First-principles data

Compound, Space group, Case, measured, Theory, Theoretical electronic band gap [eV]
Ca3BBiO3, No. 194, -, -, r2SCAN meta-GGA, 2.42
PbCaO2, Pnma, at 8 GPa, -, r2SCAN meta-GGA, 2.33
InAl2Ga4P4Sb3, No. 8, -, -, HSE06 hybrid DFT, 0.82
ScAgAl, No. 187, -, -, optB88-vdW, 0.00
HgSc4As4Se, R3m, -3% uniaxial strain along [11-20], -, revPBE0+SOC, 2.61
K2I3Br, C2/m, -, -, DFT (PBEsol), 1.83
SrInGeH, No. 156, -, -, B3PW91, 1.41
Sr6SnSiNF, F-43m, -, -, r2SCAN0, 1.14
B2Cl3I3, Pm, at 1.5 GPa, -, GW (G0W0@HSE06), 5.40
L12-ordered AgCu3, -, -, -, r2SCAN meta-GGA, 0.00
calcium zinc oxysulfide, No. 186, [11-20] axis strained uniaxially by -0.75%, unstrained CaZnOS (P63mc): band gap = 3.7 eV (experimental value quoted from Sambrook et al. 2007), SCAN+rVV10, 3.36
CuBiOTe, No. 129, [100] axis strained uniaxially by +0.75%, unstrained CuBiOTe (P4/nmm): band gap = 0.4 eV (optical measurement), rev-vdW-DF2, 0.00